Simulation summary

IrLa₂Si₃ [C222₁, #20] by r²SCAN+rVV10 → cell volume per atom 21.4 A^3/atom
Co₂Pd₂Ta₃ [I4/mmm, #139] by DFT (r2SCAN) → cell volume per atom 15.1 A^3/atom
Ca15LaHf15AsO48 [P1] by DFT (r2SCAN) → cell volume per atom 12.8 A^3/atom
Ir₂Os [P4/mmm, #123] by r²SCAN+rVV10 → cell volume per atom 14.0 A^3/atom
Bi₂ScZr [P6̄m2, #187] by r²SCAN+rVV10 → cell volume per atom 26.8 A^3/atom
LiCu3Sn2O6 [C2/m] by DFT (r2SCAN) → cell volume per atom 12.4 A^3/atom
BO₄V [I4̄, #82] by DFT (r2SCAN) → cell volume per atom 14.0 A^3/atom
GaGeIr₂LiMg₃ [P3̄m1, #164] by r²SCAN+rVV10 → cell volume per atom 16.8 A^3/atom
Li2Pd4GeSi [P21/m] by r²SCAN+rVV10 → cell volume per atom 13.2 A^3/atom
beta-AgAlO₂ by r²SCAN+rVV10 → cell volume per atom 12.6 A^3/atom [measured: volume = 12.73 Å³/atom (diffraction)]
N₇P₃Sb₂ [P4̄2₁m, #113] by r²SCAN+rVV10 → cell volume per atom 11.7 A^3/atom
Al₇Au₃Ca [R3̄c, #167] by DFT (r2SCAN) → cell volume per atom 18.1 A^3/atom
CsSe₃Ta [P6₃mc, #186] by r²SCAN+rVV10 → cell volume per atom 30.1 A^3/atom
Co₈Se₁₈Ta [R3̄m, #166] by r²SCAN+rVV10 → cell volume per atom 18.6 A^3/atom
HgS₃SeW₂ [P2/m, #10] by DFT (r2SCAN) → cell volume per atom 20.9 A^3/atom
GaO₄Ta [I4₁md, #109] by HSEsol → cell volume per atom 10.6 A^3/atom
CdCuGeLiS₄ [I4̄, #82] by HSEsol → cell volume per atom 20.2 A^3/atom
C15 Co₂Lu by DFT (r2SCAN) → cell volume per atom 14.6 A^3/atom [measured: volume = 15.06 Å³/atom (diffraction)]
Sb₃Sn₄ [R3̄m, #166] by r²SCAN+rVV10 → cell volume per atom 29.0 A^3/atom
KNb₃Ru₈Sn₅Sr₂ [P4/mmm, #123] by r²SCAN+rVV10 → cell volume per atom 21.7 A^3/atom
Nd₇O₄Se₈V [Pbam, #55] by DFT (r2SCAN) → cell volume per atom 22.9 A^3/atom [measured: volume = 22.28 Å³/atom (diffraction)]
Li16Zn8Al16Se37S2 [P1] by DFT (r2SCAN) → cell volume per atom 23.0 A^3/atom
LiN₃Zr₂ [C2/c, #15] by DFT (r2SCAN) → cell volume per atom 11.7 A^3/atom
InNb8P4Se8 [P-6m2] by r²SCAN+rVV10 → cell volume per atom 20.8 A^3/atom